DFT results

Task: estimate the DFT (PBEsol) result for SiP₂O₇ in P6₃/m.
Answer: bulk modulus 85 GPa

Task: estimate the r2SCAN meta-GGA result for Ni₄Pd₃In₃ in P2/m.
Answer: bulk modulus 133 GPa

Q: What does PET-OMAD-S (machine-learned potential) give for Sc₅GaAs₆ in P4/mmm?
A: The bulk modulus is 84 GPa.

Task: estimate the MACE-MPA-0 (machine-learned potential) result for TaWIr₆ in P6̄m2.
Answer: bulk modulus 396 GPa

Task: estimate the DFT (PBEsol) result for LaC₂ in C2/m.
Answer: bulk modulus 96 GPa
When LaC2 (tetragonal CaC2-type, I4/mmm) is measured, the bulk modulus is 76.3 GPa (300 K, synchrotron powder XRD in diamond anvil cell).

Task: estimate the PET-OMat-S (machine-learned potential) result for H₄MnBi₃NS₆ in R3.
Answer: bulk modulus 24 GPa

Task: estimate the PET-OMat-S (machine-learned potential) result for Hf₂PtNiSi₂ in R3m (at the lattice parameters of Ti₂PtNiSi₂).
Answer: bulk modulus 242 GPa

Task: estimate the DFT (PBEsol) result for Cu₂InGaSe₂Te₂ in C2.
Answer: bulk modulus 60 GPa

Q: What does EAM (force field) give for Co2NiPd in P4/nmm?
A: The bulk modulus is 177 GPa.

Q: What does DFT (PBEsol) give for BaPbHgO₂Cl₂ in Cm (at the lattice parameters of BaPbHgO₂Br₂)?
A: The bulk modulus is 19 GPa.

Q: What does r2SCAN meta-GGA give for TiAgCuAl in F4̄3m (at the lattice parameters of ScAgCuAl)?
A: The bulk modulus is 93 GPa.

Task: estimate the DFT (PBEsol) result for MgTiZn in P4/nmm.
Answer: bulk modulus 70 GPa

Task: estimate the DFT-LDA result for TaCrIr₆ in P4/mmm.
Answer: bulk modulus 369 GPa

Task: estimate the DFT (PBEsol) result for NiCu in Pm-3m (remark: doubtful: the cell is unstable against strain in DFT).
Answer: bulk modulus 194 GPa

Q: What does DFT-LDA give for InTlH₆ in Fm3̄m?
A: The bulk modulus is 47 GPa.

Q: What does DFT (PBEsol) give for SrLiBi in P6̄m2?
A: The bulk modulus is 30 GPa.

Q: What does vdW-DF-cx give for L12 HfPt3 in Pm-3m?
A: The bulk modulus is 253 GPa.

Task: estimate the DFT (PBEsol) result for NaCdCl₃ in R3̄.
Answer: bulk modulus 29 GPa

Task: estimate the HSE06 hybrid DFT result for NbCu₂ in P6/mmm.
Answer: bulk modulus 171 GPa

Task: estimate the DFT (PBEsol) result for NiAu7 in I4/mmm.
Answer: bulk modulus 179 GPa

Task: estimate the HSE06 hybrid DFT result for Pb₃Sn₂HgTe₆ in C2/m.
Answer: bulk modulus 43 GPa

Q: What does r2SCAN meta-GGA give for Y₂Al₃ in Cmcm (at the lattice parameters of Y₂Ga₃)?
A: The bulk modulus is 86 GPa.

Task: estimate the SevenNet-0 (machine-learned potential) result for Zr₂Nb₄FeAs₂ in Amm2.
Answer: bulk modulus 145 GPa

Q: What does DFT (PBEsol) give for Ta₄RhNi in I422?
A: The bulk modulus is 238 GPa.